Calculated properties

At the HSE06@PBE level, a (110) thin film of HgTe (mercury telluride) (thickness of about 7 Å, with substitution of the outermost Te by S) shows a calculated minimum direct energy gap of 0.744 eV.

At the SevenNet-0 (machine-learned potential) level, MoWCSi (space group P31m) shows a bulk modulus of 245 GPa.

At the PBEsol level, InGa2Al2P5 (indium gallium aluminum phosphide) (space group Pm) (remark: doubtful) shows a CBM effective mass of 0.36 mₑ.

According to r²SCAN, the (001) facet of Ta2VC3 (tantalum vanadium carbide) (space group Immm) (13.8 Å thick layer) (remark: doubtful: it includes the strain energy of another functional's geometry) has an E_surf of 3.62 J m⁻².

According to r²SCAN, Al2In3P3Sb2 (space group Cm) (remark: doubtful) has a hole conductivity effective mass (directional harmonic mean) of 0.307 mₑ.

At the r²SCAN level, CoNiGe2 (cobalt nickel germanide) (space group Pmc2_1) shows an atomic volume of 13.1 Å3/atom.

According to HSE06, substitutional Bi on the Ge site (BiGe) in Ge3N4 (space group I-43d) (16.7% Bi-doped) has a calculated width of the largest electronic gap close to E_F of 0.622 eV and a calculated electronic gap between occupied and empty levels of 0.000 eV.

According to r²SCAN, Ge4SnSiN8 (space group Pm) (remark: doubtful: it includes the strain energy of another functional's geometry) has a mixing energy relative to Ge2SiN4 and Ge2SnN4 in the Pm structure of 29.52 meV per atom.

At the PET-OMat-S (machine-learned potential) level, BaFe2PAs (space group I4mm) shows an enthalpy of formation of -0.68 eV atom⁻¹.

According to LDA, the (10-10) facet of SiC (space group P6_3/mmc) (9.9 Å thick layer) has an E_surf of 3.67 J m⁻². As measured, SiC (phase not stated) has a mean surface energy of 2.8 J/m² (ceramic).

At the PBEsol level, C54 TiSi2 (space group Fddd) shows an enthalpy of formation of -0.67 eV atom⁻¹. In the lab, it shows a formation enthalpy of -170.9 kJ/mol, or -0.5904 eV/atom (powder, high-temperature calorimetry).

According to PET-OMAD-S (machine-learned potential), Hg2AsI (space group R3m) has a Hill-averaged shear modulus G_H of 6.51 GPa, an aggregate Young's modulus Y (VRH) of 18.12 GPa, a C11 of 57.17 GPa, a C12 of 35.27 GPa, a C13 of 11.08 GPa and a C33 of 36.62 GPa.

According to PBE, Mg2SSe (space group I-4m2) has a cell parameter a of 8.260 Å and a lattice constant c of 11.69 Å.

At the PBE level, Sn2GeC (space group P-4m2) shows an atomic volume of 22.5 Å3/atom.

At the PBE+D3(BJ) level, a 2D sheet of rhombohedral MoS2 (1 layer thick) shows an average nearest-neighbour interatomic distance of 2.403 Å, a thickness t measured between outermost atomic centres of 3.137 Å and a cell parameter a of 3.152 Å.

According to HSE06@PBE, the (010) surface of Si2GeN4 (space group P21/m) (4.4 Å film) has a calculated E_g of 1.94 eV.

According to PBE, a neutral As vacancy (VAs) (site 5 of 8) in Al3Ga5As8 (aluminum gallium arsenide) (space group P1) (calculated in a cell of 32 atoms) (remark: doubtful) has a M_tot per cell of 0.444 Bohr magnetons and a maximum local spin moment of 0.044 Bohr magnetons.

According to PBEsol, substitutional Mn on the Ir site (MnIr) in Ir-Co compound IrCo3 (space group P-6m2) (25% Mn-doped) has a cell parameter a of 2.550 Å, a lattice constant c of 8.026 Å, an average nearest-neighbor distance at the 12-coordinate dopant site of 2.549 Å and a relative variation of the volume per atom of -2.655 %.

According to HSE06@PBE, substitutional I on the Cl site (ICl) in α-CsCl (space group Pm-3m) (1 of 16 replaced) has a calculated width of the largest electronic gap close to E_F of 6.006 eV and a calculated electronic gap between occupied and empty levels of 6.006 eV. Experiment gives undoped CsCl (Pm-3m) a band gap of 8.3 eV.

At the HSE03 level, a neutral In vacancy (VIn) in InAlS3 (indium aluminum sulfide) (space group P6_3/mmc) (calculated in a cell of 30 atoms) shows a calculated width of the largest electronic gap close to E_F of 2.146 eV and a calculated electronic gap between occupied and empty levels of 0.000 eV.

At the optB88-vdW level, substitutional Cl on the Se site (ClSe) (next to 3 Mo) in TaMoSe4 (tantalum molybdenum selenide) (space group P-6m2) (1 of 16 replaced) shows a near-Fermi-level density of states (DOS, window half-width ≈ 0.4 eV) of 0.451 states/eV per atom.

At the HSE06@PBE level, BeCd4Se2Te3 (space group Cm) shows a calculated minimum direct energy gap of 1.327 eV.

At the SevenNet-0 (machine-learned potential) level, a neutral Ta vacancy in TiSi2TaC4 (space group P3m1) (32-atom cell, from the pure elements) shows an E_form of 5.73 eV.

According to r²SCAN+rVV10, a 2D sheet of GeBi2Te4 (space group R-3m) (1 layer thick) has a valence band maximum below the vacuum level of 5.36 eV.

At the r²SCAN level, the (010) facet of FeSb2 (iron antimonide) (space group Pnnm) (16.1 Å thick layer) (remark: doubtful: it includes the strain energy of another functional's geometry) shows an E_surf of 1.12 J m⁻².

According to GFN1-xTB (tight binding), GeSi2 (space group Cm) has a calculated width of the largest electronic gap close to E_F of 0.351 eV and a calculated electronic gap between occupied and empty levels of 0.351 eV.

At the HSE06@PBE level, rock-salt NaF shows a calculated E_g of 8.51 eV. When NaF (Fm-3m) is measured, the band gap is 11.0 eV.

According to optB88-vdW, a 2D sheet of alpha-SnSe (2-layer-thick film) has a valence band maximum below the vacuum level of 4.74 eV. Measurements on SnSe (orthorhombic (GeS-type, Pnma)) find an ionisation energy of 4.92 eV ((100) face, XPS secondary cut-off).

According to PBE, the (110) facet of Sb4Se3Te3 (space group P-1) (14.0 Å thick layer) has an electron affinity χ of 4.45 eV.

At the vdW-DF-cx level, a neutral Si vacancy (next to 3 Si and 1 Sn) in SnCSi6 (space group R3m) (32-atom cell, from the pure elements) (remark: doubtful: it includes the strain energy of another functional's geometry) shows an E_form of 1.28 eV.

At the PBEsol level, the (10-10) facet of WN (tungsten nitride) (space group P6_3mc) (5.0 Å thick layer) shows an electron work function of 5.00 eV. In the lab, WN (phase not stated) shows a work function of 5 eV.

At the PBEsol level, the (100) facet of InGaSb2 (indium gallium antimonide) (space group Pmn2_1) (4.5 Å thick layer) shows an electron affinity χ of 3.86 eV.